{"formula": "La2FeAlO6", "sg": "I4/m", "case": "+3% biaxial strain in the (001) plane", "xc": "HLE17", "remark": "not the ground state", "largest local magnetic moment (spin contribution) [Bohr magnetons]": 0.963}
{"formula": "TbAgTe2", "sg": "P-421m", "xc": "MS0", "largest local magnetic moment (spin contribution) [Bohr magnetons]": 5.770}
{"formula": "K2MnCl4Br2", "sg": "I4/mmm", "case": "(001) in-plane biaxial strain of +2.4%", "xc": "r2SCAN", "largest local magnetic moment (spin contribution) [Bohr magnetons]": 3.073, "strain energy per atom [meV per atom]": 1.976, "avg. in-plane stress (+ = tension) [GPa]": 0.459}
{"formula": "MnSe", "sg": "Cmc21", "xc": "PBEsol+U", "largest local magnetic moment (spin contribution) [Bohr magnetons]": 4.527}
{"formula": "Co3N", "sg": "P6322", "case": "-2.25% biaxial strain in the (11-20) plane, other dimensions held", "xc": "HSE06", "largest local magnetic moment (spin contribution) [Bohr magnetons]": 1.405}
{"formula": "CuV2O6", "sg": "P-1", "xc": "HSEsol", "largest local magnetic moment (spin contribution) [Bohr magnetons]": 0.739, "experiment": "ordered moment 0.72 μB (triclinic, for Cu, 0 K, powder neutron diffraction with NMR extrapolation)"}
{"formula": "LiFeF6", "sg": "R-3", "case": "+3.6% shear strain between [0001] and [11-20]", "xc": "r2SCAN", "largest local magnetic moment (spin contribution) [Bohr magnetons]": 2.386, "strain energy per atom [meV per atom]": 1.117, "shear stress σ_s [GPa]": 0.882}
{"formula": "RuAlCl6", "sg": "R-3m", "case": "+2% strain along the [0001] axis, no transverse cell relaxation", "xc": "r2SCAN", "remark": "not the ground state", "largest local magnetic moment (spin contribution) [Bohr magnetons]": 0.765}
{"formula": "TiMnSn2O8", "sg": "Immm", "xc": "HSE06", "largest local magnetic moment (spin contribution) [Bohr magnetons]": 2.986}
{"formula": "Sr3NiO4", "sg": "R-3c", "xc": "SOGGA", "largest local magnetic moment (spin contribution) [Bohr magnetons]": 1.252}
{"formula": "MnTe", "sg": "Cmc21", "case": "+0.8% uniaxial strain along [100]", "xc": "PBEsol+SOC", "largest local magnetic moment (spin contribution) [Bohr magnetons]": 4.027, "maximum magnitude of the site-projected orbital moment [Bohr magnetons]": 0.036, "experiment": "unstrained MnTe (NiAs type, P63/mmc): ordered moment 5 μB (for Mn)"}
{"formula": "NiO", "sg": "R-3m", "case": "ε_[11-20] = -1.5%, uniaxial", "xc": "MS0", "largest local magnetic moment (spin contribution) [Bohr magnetons]": 1.598, "experiment": "unstrained NiO (NaCl type, rhombohedrally distorted, R-3m): ordered moment 1.8 μB (for Ni)"}
{"formula": "AgMn2InTe4", "sg": "I-42m", "case": "(001) in-plane biaxial strain of +0.75%", "xc": "r2SCAN", "largest local magnetic moment (spin contribution) [Bohr magnetons]": 4.460, "strain energy per atom [meV per atom]": 0.428, "avg. in-plane stress (+ = tension) [GPa]": 0.281}
{"formula": "CsNdO2", "sg": "R-3m", "case": "at 2 GPa", "xc": "HSE06", "largest local magnetic moment (spin contribution) [Bohr magnetons]": 2.837}
{"formula": "Mn3HgTe4", "sg": "P1", "case": "ε_[010] = +1.5%, uniaxial", "xc": "r2SCAN+rVV10", "largest local magnetic moment (spin contribution) [Bohr magnetons]": 4.506}
{"formula": "DyHBr2", "sg": "P63/mmc", "xc": "HSE06+D3(BJ)", "largest local magnetic moment (spin contribution) [Bohr magnetons]": 4.883}
{"formula": "Rb2MoOBr5", "sg": "I4mm", "case": "in the unit cell of Cs2MoOBr5", "xc": "DD-PBE0", "largest local magnetic moment (spin contribution) [Bohr magnetons]": 0.497}
{"formula": "CrF3", "sg": "R-3c", "xc": "PBEsol+U", "largest local magnetic moment (spin contribution) [Bohr magnetons]": 2.930, "experiment": "ordered moment 3 μB (for Cr, 4.2 K)"}
{"formula": "WVTe4", "sg": "P-6m2", "xc": "r2SCAN0", "largest local magnetic moment (spin contribution) [Bohr magnetons]": 1.755}
{"formula": "Cs2PuCl6", "sg": "P-3m1", "case": "+2.4% biaxial strain in the (11-20) plane", "xc": "HSE06", "largest local magnetic moment (spin contribution) [Bohr magnetons]": 4.246}
{"formula": "O", "sg": "P42/mnm", "xc": "LDA", "largest local magnetic moment (spin contribution) [Bohr magnetons]": 0.577}
{"formula": "InFeB2O6", "sg": "R-3", "case": "+2% uniaxial strain along [11-20], other dimensions held", "xc": "r2SCAN", "remark": "not the ground state", "largest local magnetic moment (spin contribution) [Bohr magnetons]": 4.135, "strain energy per atom [meV per atom]": 4.311, "uniaxial stress (tension positive) [GPa]": 6.955}
{"formula": "TmBi2O4Br", "sg": "P4/mmm", "case": "(001) in-plane biaxial strain of +1.5%", "xc": "HISS", "largest local magnetic moment (spin contribution) [Bohr magnetons]": 1.978}
{"formula": "CaMn2As2", "sg": "P-3m1", "xc": "HSE06", "remark": "not the ground state", "largest local magnetic moment (spin contribution) [Bohr magnetons]": 4.587}
{"formula": "GdSF", "sg": "P4/nmm", "xc": "PBEsol", "largest local magnetic moment (spin contribution) [Bohr magnetons]": 6.898}
{"formula": "La2CrMoO8", "sg": "C2", "case": "+3% strain along the [001] axis, no transverse cell relaxation", "xc": "PBEsol0", "largest local magnetic moment (spin contribution) [Bohr magnetons]": 1.861}
{"formula": "BaSrLaRuO6", "sg": "R3", "case": "-1.5% uniaxial strain along [11-20]", "xc": "HSE06", "remark": "not the ground state", "largest local magnetic moment (spin contribution) [Bohr magnetons]": 1.885, "strain energy per atom [meV per atom]": 0.482, "uniaxial stress (tension positive) [GPa]": 0.033}
{"formula": "CrTiSi3C5", "sg": "P3m1", "case": "+1% biaxial strain parallel to (0001), zero out-of-plane strain", "xc": "LDA", "largest local magnetic moment (spin contribution) [Bohr magnetons]": 1.804, "strain energy per atom [meV per atom]": 3.390, "avg. in-plane stress (+ = tension) [GPa]": 5.022}
{"formula": "ZnCrF6", "sg": "R-3", "case": "+2.4% strain along the [0001] axis, no transverse cell relaxation", "xc": "HISS", "largest local magnetic moment (spin contribution) [Bohr magnetons]": 1.732, "strain energy per atom [meV per atom]": 1.938, "uniaxial stress (tension positive) [GPa]": 2.034}
{"formula": "Al3VO4Cl4", "sg": "Fmm2", "xc": "r2SCAN+D3(BJ)", "largest local magnetic moment (spin contribution) [Bohr magnetons]": 1.607}
{"formula": "MoSSe", "sg": "P21/m", "case": "on the lattice of SnSSe", "xc": "PBEsol+SOC", "largest local magnetic moment (spin contribution) [Bohr magnetons]": 0.302, "maximum magnitude of the site-projected orbital moment [Bohr magnetons]": 0.021}
{"formula": "CaMnSiCO6", "sg": "R3", "xc": "r2SCAN+rVV10", "largest local magnetic moment (spin contribution) [Bohr magnetons]": 4.385, "ΔH_mix relative to CaMnC2O6 (R-3) and CaMnSi2O6 (R-3) [meV per atom]": 32.31}